Simulation summary

compound & space group & case & method & remark & magnetic moment [μB per atom] & measured \\
\hline
cubic ZnIrBa$_{2}$O$_{6}$ & Fm$\bar{3}$m, No. 225 & pressure: 12 GPa & LDA & not the ground state & 0.11 & - \\
θ-manganese mononitride & - & -1.5% [110] uniaxial strain & AM05 & - & 0.00 & - \\
orthorhombic Ni$_{4}$Co & Immm, No. 71 & - & r2SCAN & - & 0.95 & - \\
orthorhombic Sn$_{3}$CoFe$_{2}$ & Cmmm, No. 65 & - & LDA & - & 0.39 & - \\
LiSrCuCl6 & P312 & - & TM & - & 0.22 & - \\
tetragonal Fe$_{2}$Pb$_{2}$OS$_{2}$F$_{2}$ & I4/mmm, No. 139 & - & r2SCAN+rVV10 & - & 0.89 & - \\
trigonal MoSrF$_{6}$ & P312, No. 149 & (11$\bar{2}$0) in-plane biaxial strain of +1.6%, no out-of-plane cell relaxation & r2SCAN & - & 0.25 & - \\
orthorhombic ordered Fe$_{2}$Sb$_{0.25}$As$_{0.5}$P$_{0.25}$ & Imm2, No. 44 & - & PBEsol+SOC & - & 1.05 & - \\
monoclinic Mn$_{4}$CdSe$_{4}$Te & Cm, No. 8 & - & TASK & not the ground state & 2.00 & - \\
orthorhombic HgTi & Pmma, No. 51 & - & LAK & - & 0.67 & - \\
CaMgAgEu & F-43m & - & HSE06 & not the ground state & 1.97 & - \\
cubic calcium ferrate(IV) & Pm$\bar{3}$m, No. 221 & keeping the BaFeO$_{3}$ lattice & HSE06 & - & 0.80 & - \\
cubic NiMn$_{2}$Cr & Fm$\bar{3}$m, No. 225 & +2.4% (001) biaxial strain & LDA & doubtful & 0.91 & - \\
tetragonal FeMnLaSi$_{2}$ & I$\bar{4}$m2, No. 119 & - & optB86b-vdW & - & 0.56 & - \\
cubic PbTi$_{3}$B & Pm$\bar{3}$m, No. 221 & keeping the Ti$_{3}$GaB lattice & r2SCAN & - & 0.00 & - \\
Mn2GaC MAX phase & P63/mmc & - & LDA & - & 0.67 & - \\
monoclinic Ce$_{3}$LiNa$_{2}$S$_{6}$ & C2/m, No. 12 & - & PBEsol & - & 0.25 & - \\
rhombohedral Pb$_{2}$RuBaO$_{6}$ & R$\bar{3}$, No. 148 & - & BLYP & - & 0.20 & - \\
cubic MnZrBa$_{2}$O$_{6}$ & Fm$\bar{3}$m, No. 225 & - & HSE06 & not the ground state & 0.30 & - \\
L21 GaMnCo$_{2}$ & - & +4.5% [111] uniaxial strain & MS-PBEl & - & 1.05 & unstrained GaMnCo2 (L21 full Heusler (Cu2MnAl type), Fm-3m): saturation moment per atom 1.012 μB (magnetometry) \\
Co2Ir & P-6m2 & on the lattice of Ru2Ir & optB88-vdW & - & 1.35 & - \\
MnPt8 & I4/mmm & +2.25% shear strain between [100] and [001] & r2SCAN+rVV10 & - & 0.59 & - \\
tetragonal iron thiogallate & P$\bar{4}$2m, No. 111 & - & SCAN+rVV10 & not the ground state & 0.57 & - \\
monoclinic VF$_{2}$Cl$_{2}$ & P2/c, No. 13 & pressure: 1.5 GPa & LDA+U & - & 0.20 & - \\
MnCo2Ge & Fm-3m & at 2.5 GPa & MS2 & - & 1.25 & MnCo2Ge (Fm-3m) at ambient pressure: saturation moment per atom 1.27 μB (magnetisation measurement) \\
cubic SnCoFeCr & F$\bar{4}$3m, No. 216 & - & OFR2 & doubtful: the cells may be in different spin or electronic states, so their differences needn't come from the stated change & 1.69 & - \\
rhombohedral SmKSe$_{2}$ & R$\bar{3}$m, No. 166 & pressure: 0.5 GPa & PBEsol+U & - & 1.27 & - \\
trigonal Ir$_{2}$CaO$_{6}$ & P$\bar{3}$1m, No. 162 & keeping the BaIr$_{2}$O$_{6}$ lattice & PBEsol & - & 0.22 & - \\
tetragonal Ga$_{2}$NiFe$_{5}$ & I4/mmm, No. 139 & -1% (100) biaxial strain & PBEsol & - & 1.44 & - \\
hexagonal CoMnGe & P6$_{3}$/mmc, No. 194 & - & r2SCAN & - & 1.44 & saturation moment per atom 0.92 μB (Ni2In type) \\
Cd2MnS3 & P63mc & - & PBEsol+SOC & not the ground state & 0.83 & - \\
trigonal Ni$_{2}$Pt$_{7}$ & P$\bar{3}$1m, No. 162 & (11$\bar{2}$0) in-plane biaxial strain of +2.4%, no out-of-plane cell relaxation & EV93 & - & 0.45 & - \\